Simulation summary

DD-r2SCANH with spin-orbit coupling gives β-gallium(III) oxide a calculated VBM–CBM gap of 5.50 eV. Experiment gives Ga2O3 (C2/m) a band gap of 4.8 eV (β, 298 K).
r2SCAN predicts that orthorhombic GdAu (No. 63) has a calculated VBM–CBM gap of 0.00 eV.
HSE06 predicts that rhombohedral ZnGa<sub>4</sub>As<sub>4</sub>S (No. 160) has a calculated VBM–CBM gap of 1.35 eV.
r2SCAN+rVV10 gives orthorhombic Na<sub>2</sub>Ga<sub>2</sub>GeS<sub>6</sub> (No. 43) a calculated VBM–CBM gap of 3.24 eV. As measured, it has a band gap of 3.1 eV.
r2SCAN+U gives triclinic CuMg<sub>4</sub>O<sub>2</sub>(AsO<sub>4</sub>)<sub>2</sub> (No. 2) a calculated VBM–CBM gap of 2.53 eV.
HSE06 gives orthorhombic HgZn<sub>3</sub>O<sub>4</sub> (No. 31) a calculated VBM–CBM gap of 1.23 eV.
GW (G₀W₀@r2SCAN) gives chalcopyrite cadmium silicon arsenide (start: r²SCAN) a calculated VBM–CBM gap of 1.57 eV. In experiments on it, the band gap is 1.6 eV (chalcopyrite, 298 K).
G0W0 with spin-orbit coupling predicts that Lu2Si2O7 (C2/m) has a calculated VBM–CBM gap of 7.50 eV. Experiment gives it an optical gap of 7.15 eV (10 K, exciton peak in synchrotron VUV luminescence excitation).
r2SCAN gives cubic spinel zinc germanate a calculated VBM–CBM gap of 2.21 eV. In the lab, Zn2GeO4 (R-3) shows a band gap of 4.9 eV (300 K).
r2SCAN predicts that monoclinic FeAs<sub>4</sub> (No. 12) has a calculated VBM–CBM gap of 0.22 eV.
G0W0 with spin-orbit coupling predicts that In4AsP3 (Amm2) has a calculated VBM–CBM gap of 1.00 eV.
B3LYP gives CrVO4-type indium phosphate (No. 63) a calculated VBM–CBM gap of 4.53 eV. In the lab, it shows a band gap of 3.8 eV.
HSEsol predicts that monoclinic CuCdAlTe<sub>3</sub> (No. 8) has a calculated VBM–CBM gap of 1.50 eV.
HSE06 gives Sr3CdO4 (Pm-3m) a calculated VBM–CBM gap of 1.86 eV.
DD-RSH-CAM predicts that beta-aluminum titanate (No. 63) has a calculated VBM–CBM gap of 6.60 eV.
an optimally tuned hybrid with spin-orbit coupling predicts that AgGa5S8 (P-42m) has a calculated VBM–CBM gap of 2.87 eV.
G0W0 with spin-orbit coupling predicts that monoclinic Lu<sub>2</sub>Zr<sub>2</sub>O<sub>7</sub> (No. 12) has a calculated VBM–CBM gap of 6.14 eV.
G0W0 with spin-orbit coupling predicts that monoclinic Tl<sub>4</sub>SiS<sub>4</sub> (No. 9) has a calculated VBM–CBM gap of 2.92 eV. Experimentally, Tl4SiS4 (phase not stated) has a band gap of 2.2 eV.
G0W0 with spin-orbit coupling gives wurtzite gallium arsenide a calculated VBM–CBM gap of 1.35 eV. Experiment gives GaAs (phase not stated) a band gap of 1.43 eV (near room temperature).
HSE06 predicts that arsenopyrite-type RuSbTe has a calculated VBM–CBM gap of 1.51 eV. In experiments on RuSbTe (P21/c), the band gap is 0.5 eV.
r2SCAN predicts that tetragonal LuNi<sub>4</sub>As<sub>2</sub> (No. 136) has a calculated VBM–CBM gap of 0.00 eV.
r2SCAN gives monoclinic Bi<sub>4</sub>ZnO<sub>9</sub> (No. 13) a calculated VBM–CBM gap of 1.65 eV.
HSE06 gives monoclinic HfV<sub>2</sub>O<sub>6</sub> (No. 12) a calculated VBM–CBM gap of 2.97 eV.
an optimally tuned hybrid with spin-orbit coupling predicts that monoclinic Cs<sub>5</sub>Ga<sub>3</sub>Se<sub>7</sub> (No. 12) has a calculated VBM–CBM gap of 4.18 eV.
r2SCANh gives Ba3Er4O9 (R32) (remark: 4f levels left out) a calculated VBM–CBM gap of 4.63 eV.
r2SCAN predicts that hexagonal Zr<sub>6</sub>FeTe<sub>2</sub> (No. 189) has a calculated VBM–CBM gap of 0.00 eV.
DD-r2SCANH with spin-orbit coupling predicts that tetragonal CuGa<sub>5</sub>Se<sub>4</sub>S<sub>4</sub> (No. 111) has a calculated VBM–CBM gap of 1.80 eV. Measurements on CuGa5Se4S4 (phase not stated) find a band gap of 1.6 eV (film, spray pyrolysis).
DD-r2SCANH gives zabuyelite (Li2CO3) (C2/c) a calculated VBM–CBM gap of 10.31 eV. When Li2CO3 (C2/c) is measured, the optical gap is 7.5 eV (roughly, between 7.1 and 7.6 eV by the onset's assumed shape, at 295 K, by reflection electron energy loss spectroscopy).
r2SCANh predicts that monoclinic lithium zinc germanate (No. 7) has a calculated VBM–CBM gap of 4.83 eV.
HSE06 gives rutile TiO2 (P42/mnm) a calculated VBM–CBM gap of 3.38 eV. In experiments on TiO2 (P42/mnm), the band gap is 3.05 eV (rutile, approximate).
HSE06 predicts that orthorhombic RbZnAuS<sub>2</sub> (No. 66) has a calculated VBM–CBM gap of 2.76 eV.
r2SCAN gives trigonal MnFeGa (No. 156) a calculated VBM–CBM gap of 0.00 eV.